First-principles data

## CdSnTe2 (R-3m)
PBEsol results
volume: 29 Å³/atom

## rhombohedral LiScSn2O6 (#146), uniaxial strain ε = -2.4% along [0001]
PBEsol results
volume: 11 Å³/atom

## hexagonal Ca3As2P (#189)
PET-OMAD-S (machine-learned potential) results
volume: 25 Å³/atom

## WC-type niobium nitride (#187), biaxially strained by -2% in the (10-10) plane
mBEEF results
volume: 10 Å³/atom
observed: unstrained NbN (P-6m2): volume 10.44 Å³/atom (diffraction)

## orthorhombic ordered LaAu2Zn0.5Cd1.5 (#21)
r2SCAN+D3(BJ)-ATM results
volume: 23 Å³/atom

## trigonal Cu2HfAs2 (#164)
r2SCAN-L results
volume: 17 Å³/atom

## triclinic Hg3GeO4 (#1)
rVV10 results
volume: 18 Å³/atom

## monoclinic ordered Cs0.25Rb1.75Te (#6)
r2SCAN results
volume: 48 Å³/atom

## rhombohedral GaGeAs (#166)
MACE-MPA-0 (machine-learned potential) results
volume: 24 Å³/atom

## tetragonal MgAg2SiTe4 (#121), biaxially strained by -2% in the (100) plane
MACE-MPA-0 (machine-learned potential) results
volume: 32 Å³/atom

## rhombohedral LaLuSbTe (#160)
r2SCAN results
volume: 31 Å³/atom

## cubic BaZn4La (#216)
r2SCAN results
volume: 23 Å³/atom